compound & symmetry & system & theory & cell volume per atom [A^3/atom] & measured \\
\hline
Mg₂BiTaN₄ & #119 & - & PET-OMat-S (machine-learned potential) & 12 & - \\
HfZrO4 & I41/a & +1.6% uniaxial strain along [001] & DFT-PBE & 12 & - \\
Hf₂ZrVO₈ & #12 & - & MACE-MPA-0 (machine-learned potential) & 11 & - \\
wurtzite MgTe & #186 & ε_biax = +1% in the (0001) plane & DFT (LDA) & 33 & unstrained MgTe (P63mc): volume 32.42 Å³/atom (diffraction) \\
Nb₂Si₄C₅ & #166 & - & rVV10 & 12 & - \\
PdCo₂ & #71 & - & EAM (force field) & 13 & - \\
galena (PbS) & Fm-3m & - & DFT (r2SCAN) & 27 & volume 26.15 Å³/atom (diffraction) \\
PbZrO3 & P4mm & - & DFT-PBEsol & 14 & PbZrO3 (Pbam): volume 14.27 Å³/atom (100 K, diffraction) \\